DFT results

[r2SCAN+rVV10] KPt2Se3 [R-3m, no. 166]: V/N = 24.9 Å³/atom
[r2SCAN] KNi2Se3 [R-3m]: V/N = 22.9 Å³/atom
[r2SCAN] B2NbO8Ta [I-4m2, no. 119]: V/N = 8.9 Å³/atom
[r2SCAN] hilgardite-1A (Ca2B5O9Cl·H2O): V/N = 10.3 Å³/atom [expt.: volume 10.24 Å³/atom (297 K, diffraction)]
[r2SCAN] AsKP2Zn4 [R3m, no. 160]: V/N = 20.5 Å³/atom
[r2SCAN] AgBiSr [P6_3/mmc, no. 194]: V/N = 30.2 Å³/atom [expt.: volume 29.10 Å³/atom (diffraction)]
[r2SCAN] CaReB4 [Cmmm]: V/N = 10.3 Å³/atom
[optB86b-vdW] orthorhombic InS [Pnnm, no. 58]: V/N = 23.6 Å³/atom [expt.: volume 23.29 Å³/atom (diffraction)]
[r2SCAN+U] Cr3Li4MoO8 [R-3m, no. 166]: V/N = 9.1 Å³/atom
[r2SCAN] MgZnSn2O6 [R3]: V/N = 11.2 Å³/atom
[r2SCAN] MgMoO6Pb2 [Pmn2_1, no. 31]: V/N = 13.1 Å³/atom
[r2SCAN] Au4Cd9 [I-43m, no. 217], without spin polarization: V/N = 19.9 Å³/atom